Calculated properties

PBEsol predicts that NbW2S4 (space group C2/m) has a ΔEf of -0.8 eV/atom. PBEsol gives CaRu2S5O (space group Cm) a ΔEf of -0.8 eV/atom. MACE-MPA-0+D3(BJ) (machine-learned potential) predicts that NaBO2 (space group C2/c) has a ΔEf of -2.4 eV/atom. In experiments on NaBO2 (R-3c), the formation enthalpy is -234 kcal/mol (polycrystal, 298 K, solution calorimetry). PBEsol+D3(BJ) gives AgNa2BiBr6 (space group R3) (remark: doubtful: it includes the strain energy of another functional's geometry) a ΔEf of -1.2 eV/atom. BEEF-vdW predicts that KYIn2I2Cl4 (space group P1) has a ΔEf of -1.7 eV/atom. HSE06+D3(BJ) predicts that Lu2PbCl2 (space group R-3m) has a ΔEf of -1.5 eV/atom. r2SCAN gives La2Co3Ge (space group R-3m) a ΔEf of -0.1 eV/atom. rVV10 predicts that TiSn2Te6 (space group P-31m) (remark: doubtful: it relaxed to a cell whose proportions differ from the given one's by over 8%) has a ΔEf of -0.2 eV/atom. SevenNet-0 (machine-learned potential) predicts that YZnGa2 (space group P4/mmm) has a ΔEf of -0.5 eV/atom. r2SCAN predicts that Re2MoS5Se (space group Cm) (remark: doubtful: it includes the strain energy of another functional's geometry) has a ΔEf of -0.6 eV/atom. PBEsol predicts that BaSrMnTeO6 (space group F-43m) (remark: not the ground state) has a ΔEf of -2.1 eV/atom. PET-OMat-S (machine-learned potential) gives YAgZn2 (space group Fm-3m) a ΔEf of -0.3 eV/atom. r2SCAN predicts that Sc2Ge2Te7 (space group C2/m) has a ΔEf of -0.5 eV/atom. LDA gives Sc2AlGaN4 (space group C2/m) (remark: doubtful: it includes the strain energy of another functional's geometry) a ΔEf of -1.6 eV/atom. MS2 predicts that Hf2GaZn3 (space group R-3m) (remark: doubtful: it includes the strain energy of another functional's geometry) has a ΔEf of -0.3 eV/atom. LDA predicts that CGeSi4 (space group Imm2) has a ΔEf of 0.2 eV/atom. PBEsol predicts that Ta2Si3C4Ge (space group I-4m2) has a ΔEf of 0.3 eV/atom. PET-MAD-S 1.6 (machine-learned potential) predicts that BaAuSeF (space group P4/nmm) has a ΔEf of -2.1 eV/atom. optB86b-vdW predicts that CuAl2-type Zr2Ni (remark: doubtful: it includes the strain energy of another functional's geometry) has a ΔEf of -0.4 eV/atom. Experiment gives it a formation enthalpy of -93.61 kJ/mol, or -0.3234 eV/atom (298 K, direct synthesis calorimetry). r2SCAN+D3(BJ) predicts that Y2S3 (space group C2/m) (remark: doubtful: it includes the strain energy of another functional's geometry) has a ΔEf of -2.5 eV/atom. In experiments on Y2S3 (P21/m), the formation enthalpy is -1180 kJ/mol (298 K). PBEsol predicts that L21 MnCu2Sb has a ΔEf of 0.3 eV/atom. MACE-MPA-0+D3(BJ) (machine-learned potential) gives Sr2Sc2Si2PN5 (space group P1) a ΔEf of -1.3 eV/atom. LDA gives CsZn2BO3Cl2 (space group R32) a ΔEf of -2.0 eV/atom. HSE06 predicts that BaBi2S3O3 (space group Cm) has a ΔEf of -0.8 eV/atom. r2SCAN gives Cd2MnS3 (space group P6_3mc) (remark: not the ground state) a ΔEf of -0.9 eV/atom. HSE06 gives In2AsBi (space group I-42d) a ΔEf of -0.2 eV/atom. optB88-vdW predicts that Ca6HfSe5S3 (space group Fmm2) has a ΔEf of -2.1 eV/atom. r2SCAN gives K3SbSe3 (space group R3m) a ΔEf of -1.1 eV/atom. PET-OMat-S (machine-learned potential) predicts that In5GaAs2Bi4 (space group C2) has a ΔEf of 0.0 eV/atom. SevenNet-0 (machine-learned potential) predicts that Mg2CdZnTe4 (space group P-42m) has a ΔEf of -0.7 eV/atom. PET-OMat-S (machine-learned potential) gives V4CuZn (space group P4/mmm) a ΔEf of 0.0 eV/atom. PBEsol predicts that ScNbO4 (space group I4_1/amd) has a ΔEf of -3.0 eV/atom.